Simulation summary

Al4As2S3 (P-6m2) by PET-OMAD-S (machine-learned potential) → Voigt–Reuss–Hill shear modulus 16.04 GPa, isotropic Young's modulus in the Voigt–Reuss–Hill (VRH) scheme 45.03 GPa, c11 149.8 GPa, c12 73.11 GPa, c13 29.96 GPa, c33 141.7 GPa
PbSb2O6-type strontium metaantimonate (11-20), d_slab = 10.7 Å by DFT (PBE) → nearest-neighbor distance averaged over all atoms 2.040 Å, film thickness t from the outermost nuclear positions 10.12 Å, minimum atomic pair distance r_min 1.867 Å
Ga4P2AsSb (R3m), Si-on-As substitution (SiAs), on 1 of 4 sublattice sites by MACE-MPA-0 (machine-learned potential) → substitution energy E_sub 0.87 eV
Mg2ZnO3 (Immm) by MACE-MPA-0 (machine-learned potential) → atomic volume 9.8 Å³/atom
CuPt-type InAlP2 by WC → theoretical Eg^dir 1.397 eV [measured: Al0.5In0.5P (alloy, F-43m): smallest direct gap = 2.69 eV (film, 5 K)]
hexagonal diamond elemental tin (P6_3/mmc) by DFT (PBEsol) (remark: doubtful) → average DOS within approximately ±0.2 eV of the Fermi level 0.050 states/eV per atom
NiSn (100) (Pnma), d_slab = 8.8 Å by r2SCAN+rVV10 (remark: doubtful) → average DOS within approximately ±0.2 eV of the Fermi level 0.703 states/eV per atom
YGaAlN3 (100) (P2_1), d_slab = 10.2 Å by HSE06@PBE → E_vac − E_VBM 4.58 eV
HfTiN2 (Pmmn) by DFT (PBE) → lowest q = 0 optical phonon frequency ν_opt (minus sign if imaginary) 121.1 cm^-1
trigonal tellurium (0001) (P3_221), d_slab = 15.9 Å by DFT (PBEsol) → nearest-neighbor distance averaged over all atoms 2.839 Å, film thickness t from the outermost nuclear positions 13.10 Å, minimum atomic pair distance r_min 2.761 Å
TiSnSSe3 (Cm) by DFT-LDA → average DOS within approximately ±0.2 eV of the Fermi level 0.327 states/eV per atom, Voigt–Reuss–Hill shear modulus 19.09 GPa, isotropic Young's modulus in the Voigt–Reuss–Hill (VRH) scheme 49.55 GPa, isotropic Poisson ratio (VRH) 0.298
InI, (001) film, about 12 Å thick, with K for the outermost In by RPBE+D3 → E_vac − E_VBM 4.04 eV